How well do first-principles methods describe K4B10O15(OH)4 (C2/c)?

Volume: calculated: DFT-r2SCAN 11 Å³/atom | lab: 11.06 Å³/atom (293 K, diffraction)